| compound | symmetry | system | expt. | functional | result |
|---|---|---|---|---|---|
| CoNbS4 | - | sheet | - | DFT-PBE | length of lattice vector a 3.358 angstrom; cell length b 5.385 angstrom; average nearest-neighbor distance 2.331 angstrom; separation of the outermost nuclei along the surface normal 3.074 angstrom |
| Cl₂Mn | C2/m, no. 12 | -1% isotropic strain within the (001) plane | unstrained Cl2Mn (scacchite, R-3m): density 2.977 g/cm³ (298 K, specific gravity) | rev-vdW-DF2 | length of lattice vector a 6.243 angstrom; cell length b 3.612 angstrom; c lattice constant 6.209 angstrom; mass density 3.170 g/cm3; average nearest-neighbor distance 2.514 angstrom; shortest Cl–X distance (X in the first shell) 2.514 angstrom |
| CdSc2SnO6 | P-6m2 | at 9 GPa | - | DFT-r2SCAN | length of lattice vector a 3.495 angstrom; c lattice constant 11.75 angstrom; mass density 5.573 g/cm3; average nearest-neighbor distance 2.016 angstrom |
| kesterite Cu₂GeSe₄Zn | - | - | a = 5.607, c = 11.04 Å (powder XRD); Cu2GeSe4Zn (tetragonal): density 5.54 g/cm³ (calculated from lattice parameters) | DFT-PBEsol | length of lattice vector a 5.572 angstrom; c lattice constant 11.08 angstrom; mass density 5.611 g/cm3; average nearest-neighbor distance 2.392 angstrom; shortest Se–X distance (X in the first shell) 2.376 angstrom; distance from Se to its farthest first-shell neighbor 2.438 angstrom |
| Ba₃N₂O₁₂Si₆ | P3̄, no. 147 | uniaxial strain ∥ [11̄00]: +1% | unstrained Ba3N2O12Si6 (P-3): a = 7.505, c = 6.47 Å | DFT-r2SCAN | length of lattice vector a 7.569 angstrom; c lattice constant 6.478 angstrom; mass density 4.164 g/cm3; average nearest-neighbor distance 1.773 angstrom; shortest Si–X distance (X in the first shell) 1.589 angstrom; distance from Si to its farthest first-shell neighbor 1.739 angstrom |
| AlCoMoTi | Pmmm, no. 47 | +1.5% isotropic strain within the (010) plane | - | DFT-PBE | length of lattice vector a 3.253 angstrom; cell length b 4.038 angstrom; c lattice constant 4.348 angstrom; mass density 6.679 g/cm3; average nearest-neighbor distance 2.593 angstrom; shortest Co–X distance (X in the first shell) 2.593 angstrom |
| O₅SnW | Pmn2₁, no. 31 | 9 GPa | - | DFT-r2SCAN | length of lattice vector a 3.758 angstrom; cell length b 3.822 angstrom; c lattice constant 13.10 angstrom; mass density 6.755 g/cm3; average nearest-neighbor distance 1.865 angstrom; shortest Sn–X distance (X in the first shell) 1.908 angstrom |
| Ag₂S₄WZr | P3m1, no. 156 | 0.5 GPa | - | PBE+D3(BJ) | length of lattice vector a 3.289 angstrom; c lattice constant 15.42 angstrom; mass density 7.117 g/cm3; average nearest-neighbor distance 2.461 angstrom; shortest W–X distance (X in the first shell) 2.426 angstrom; distance from W to its farthest first-shell neighbor 2.466 angstrom |
| akimotoite (MgSiO3) | R-3 | +1% uniaxial strain along [0001] | MgSiO3 (akimotoite (ilmenite type), R-3): a = 4.735, c = 13.576 Å (298 K, after decompression from high-pressure run); unstrained MgSiO3 (akimotoite, R-3): density 3.8 g/cm³ | DFT-PBEsol | length of lattice vector a 4.740 angstrom; c lattice constant 13.73 angstrom; mass density 3.745 g/cm3; average nearest-neighbor distance 1.819 angstrom; shortest Si–X distance (X in the first shell) 1.774 angstrom; distance from Si to its farthest first-shell neighbor 1.831 angstrom |
| SSe₂TeTi₂ | P3m1, no. 156 | - | - | PBE+D3(BJ) | length of lattice vector a 3.439 angstrom; c lattice constant 12.58 angstrom; mass density 5.326 g/cm3; average nearest-neighbor distance 2.545 angstrom; shortest S–X distance (X in the first shell) 2.426 angstrom; distance from S to its farthest first-shell neighbor 2.426 angstrom |
| Hf₂N₅Ti₂V | I4/mmm, no. 139 | 16 GPa | - | DFT-PBEsol | length of lattice vector a 3.013 angstrom; c lattice constant 21.16 angstrom; mass density 9.920 g/cm3; average nearest-neighbor distance 2.046 angstrom; shortest Hf–X distance (X in the first shell) 2.125 angstrom; distance from Hf to its farthest first-shell neighbor 2.270 angstrom |
| Al₂NP | R3m, no. 160 | - | - | PBE+D3(BJ) | length of lattice vector a 3.444 angstrom; c lattice constant 17.35 angstrom; mass density 2.764 g/cm3; average nearest-neighbor distance 2.024 angstrom; shortest Al–X distance (X in the first shell) 1.899 angstrom; distance from Al to its farthest first-shell neighbor 2.054 angstrom |
| Ag₃Pd₃Sn₂ | Pmm2, no. 25 | +1% isotropic strain within the (001) plane | - | DFT-PBE | length of lattice vector a 4.783 angstrom; cell length b 5.986 angstrom; c lattice constant 4.987 angstrom; mass density 10.24 g/cm3; average nearest-neighbor distance 2.846 angstrom; shortest Sn–X distance (X in the first shell) 2.827 angstrom |
| Cs2Te3 | Cmc21 | - | - | DFT-PBEsol | length of lattice vector a 8.344 angstrom; cell length b 12.20 angstrom; c lattice constant 8.373 angstrom; mass density 5.057 g/cm3; average nearest-neighbor distance 3.215 angstrom |
| W2AlN3 | Immm | - | - | DFT-PBEsol | length of lattice vector a 2.830 angstrom; cell length b 4.149 angstrom; c lattice constant 9.634 angstrom; mass density 12.82 g/cm3; average nearest-neighbor distance 2.029 angstrom; shortest W–X distance (X in the first shell) 2.117 angstrom |
| S₇SeW₄ | Cm, no. 8 | - | - | PBE+D3(BJ) | length of lattice vector a 25.07 angstrom; cell length b 3.169 angstrom; c lattice constant 5.486 angstrom; mass density 8.109 g/cm3; average nearest-neighbor distance 2.417 angstrom; conventional unit-cell parameter β 102.6 degrees |